DFT results

With SCAN, we obtain for PtSe (P63/mmc, #194) a mean density of states in a window of roughly ±0.2 eV centred on E_F of 0.518 states/eV per atom. With PBE, we obtain for Na2Au (I4/mcm) (remark: doubtful) a mean density of states in a window of roughly ±0.2 eV centred on E_F of 0.325 states/eV per atom. Measurements on unstrained NiWO4 (P2/c) find an ordered moment of 2.25 μB (single crystal, for Ni, single-crystal neutron diffraction). Calculations on NiWO4 (P2/c) (+1.5% uniaxial strain along [001], other dimensions held) with PBEsol+U yield a largest atomic spin magnetic moment of 1.794 μB. Calculations on AgAl (P-6m2, #187) (-2% (0001) biaxial strain) with PBEsol (remark: doubtful) yield a strain energy per atom of 6.702 meV per atom. Calculations on Cd4Se2STe (Pmm2, #25) (uniaxial [100] strain of +3%) with PBE yield a computed electronic band gap of 0.4 eV. With rev-vdW-DF2, we obtain for Al3B5As8 (Pm) (at 2 GPa) a maximum first-shell bond length around boron of 2.152 Å and a volume change of -3.323 %. With r2SCAN, we obtain for WMo5 (C2/m) (+2% biaxial strain in the (100) plane) a maximum first-shell bond length around tungsten of 2.788 Å and a strain along the (100) plane normal of -1.674 %. Calculations on CrNi3 (R-3m) (-3.6% biaxial strain in the (0001) plane) with PBE yield a volume per atom of 10 Å³ per atom. With PBE, we obtain for Ba2HgZnO4 (P2) (+4.5% biaxial strain in the (100) plane, other dimensions held) a computed E_g^dir of 1.525 eV. With PET-OMat-S (machine-learned potential), we obtain for La2FeAlO6 (P4/mmm, #123) a volume per atom of 11 Å³ per atom. Calculations on Cu4In3AlO8 (P2/m, #10) with r2SCAN yield a min. O–1NN distance of 1.838 Å and a maximum first-shell bond length around oxygen of 2.224 Å. Calculations on GeZnSSe (P-6m2, #187) with rev-vdW-DF2 yield a volume per atom of 27 Å³ per atom. With PBE, we obtain for Hf2Ti3B2C3 (Cm, #8) (-1% (010) biaxial strain) an a of 10.02 Å, a lattice parameter b of 4.581 Å, a length of lattice vector c of 7.109 Å, a density ρ of 7.999 g cm⁻³, a mean distance to the closest neighbouring atom of 2.188 Å and a min. C–1NN distance of 2.114 Å. Calculations on Sc3BiO6 (R3, #146) (uniaxial [0001] strain of +1.5%) with PBEsol yield a strain energy per atom of 1.156 meV per atom and a longitudinal stress in uniaxial tension (+) or compression (−) of 2.220 GPa. With PBE, we obtain for ScTlSe2 (R-3m, #166) (uniaxial [0001] strain of -3.6%) a computed electronic band gap of 0.2 eV. Calculations on WNbSb2 (P-6m2, #187) with PBE yield an enthalpy of formation of 0.3 eV per atom.